BW2 in I4/mcm
functional: PET-OMat-S (machine-learned potential)
formation enthalpy: -0.25 eV per atom
experimental value: formation enthalpy -0.226 eV/atom (tetragonal C16 CuAl2-type, 298 K)

Hf4PtPd in P4/mmm, +1.2% uniaxial strain along [001]
functional: r²SCAN
lowest zone-centre optic mode frequency (negative when imaginary): 58.55 1/cm

NbWSi in Pnma
functional: GGA-PBEsol
formation enthalpy: -0.46 eV per atom

AlBaGaSe4 in P4/nbm, under biaxial strain of +0.75% in the (001) plane
functional: GGA-PBEsol
calculated band gap: 1.81 eV

stannite-type Cu2Se4SnZn
functional: r²SCAN
cell volume per atom: 23.1 A^3/atom
experimental value: volume 22.93 Å³/atom (diffraction)

S4Se2Ti3 in Cm
functional: optB88-vdW
N(E) within ~0.2 eV of E_F: 0.215 states/eV per atom

MgPb4SSe4 in R3m
functional: r2SCAN+rVV10+SOC
average electron effective mass: 0.53 m_e

Cd2GaLiTe4 in I-42m, under 6 GPa pressure
functional: GGA-PBEsol
lowest zone-centre optic mode frequency (negative when imaginary): 14.16 1/cm
relative permittivity ε_r (electronic contribution, averaged over directions): 8.180
long-wavelength index of refraction (isotropic average): 2.860

AuBa2LaO6 in Fm-3m
functional: GGA-PBEsol
polycrystalline shear modulus in the Voigt-Reuss-Hill approximation: 53.59 GPa
VRH-averaged elastic modulus E: 141.7 GPa
second-order elastic constant C11: 269.9 GPa
second-order elastic constant C12: 63.80 GPa
second-order elastic constant C44: 33.48 GPa

HfNiSi in I4/mmm
functional: r²SCAN
out-of-plane (c-axis) ρλ product: 7.560 10⁻¹⁶ Ω m²

Hg2MgSe6Zn3 in P3m1
functional: PET-OMAD-S+D3(BJ) (machine-learned potential)
remark: without LO-TO splitting
highest Γ-point phonon frequency: 318 1/cm

HfTeCl2 in R3m
functional: HSE
cell volume per atom: 22.3 A^3/atom

S2V3 in I4/mmm, under 6 GPa pressure
functional: r2SCAN+rVV10
N(E) within ~0.2 eV of E_F: 0.628 states/eV per atom

OZn
functional: PET-OMAD-S (machine-learned potential)
remark: without LO-TO splitting
highest Γ-point phonon frequency: 523 1/cm
experimental value: highest zone-centre phonon 552 cm⁻¹ (the silent B1 mode, at 10 K, by inelastic neutron scattering, on a single crystal)

Mo2TaTi in F-43m
functional: LDA
N(E) within ~0.2 eV of E_F: 1.109 states/eV per atom
mean Fermi speed: 5.202 10⁵ m/s

TiNbMoCu in F-43m, -0.5% biaxial strain in the (001) plane
functional: r2SCAN+SOC
N(E) within ~0.2 eV of E_F: 0.944 states/eV per atom
mean Fermi speed: 3.463 10⁵ m/s
elastic strain energy: 0.418 meV atom⁻¹
mean in-plane normal stress in the tension-positive convention: -0.847 GPa

Ba2Ga3Si in P6/mmm, under biaxial strain of -1% in the (11-20) plane
functional: PET-OMat-S (machine-learned potential)
remark: without LO-TO splitting
highest Γ-point phonon frequency: 295 1/cm

ordered Mg0.25Hg0.75Se in Pm-3m
functional: r²SCAN
formation enthalpy: -0.43 eV per atom

BaRhAg2 in R3m
functional: PET-MAD-S 1.6 (machine-learned potential)
lowest zone-centre optic mode frequency (negative when imaginary): 52.01 1/cm

Lu3P6YZr2 in Amm2, under biaxial strain of -1.5% in the (010) plane
functional: r²SCAN
remark: without LO-TO splitting
highest Γ-point phonon frequency: 370 1/cm

3R-NbS2, sheared by +1.5% between the [11-20] and [0001] axes
functional: r2SCAN+D3(BJ)
remark: without LO-TO splitting
highest Γ-point phonon frequency: 392 1/cm
experimental value: unstrained NbS2 (3-layer polytype, R3m): highest zone-centre phonon 450 cm⁻¹ (Raman spectroscopy)

AgRbS4Y2 in P-6m2
functional: GGA-PBEsol
cell volume per atom: 23.5 A^3/atom

SrMgPtGe2 in I-4m2
functional: SOGGA11
formation enthalpy: -0.74 eV per atom

ordered Cs1.5Rb0.5NiO2 in Amm2
functional: GGA-PBEsol
K_0: 26 GPa